First-principles data

Compound; Space group; Functional; C33 [GPa]; C44 [GPa]; C66 [GPa]; experiment
zinc-blende CdTe; F-43m; optB88-vdW; 47.2; 17.6; 17.6; C44 20.4 GPa (cubic)
ZnSO4·7H2O; P212121; vdW-DF-cx; 36.4; 12.2; 19.1; -
monoclinic Ga2O3; -; vdW-DF3-opt2; 316; 49.8; 90.1; -
cubic SrF2; No. 225; BLYP; 113; 27.1; 27.1; C44 31.28 GPa (fluorite, single crystal, 300 K, ultrasonic)
Mn3O4; I41/amd; PBE0; 162; 56.4; 27.6; -
Zr2InC MAX phase; -; rev-vdW-DF2; 223; 75.6; 95.8; -
NaCl-type NaI; -; r2SCAN+D3; 40.8; 8.5; 8.5; C44 7.33 GPa (cubic, single crystal)
hcp Os; -; MS2; 920; 285; 284; C33 819.9 GPa (single crystal, 300 K), C44 270 GPa (single crystal), C66 268 GPa (single crystal)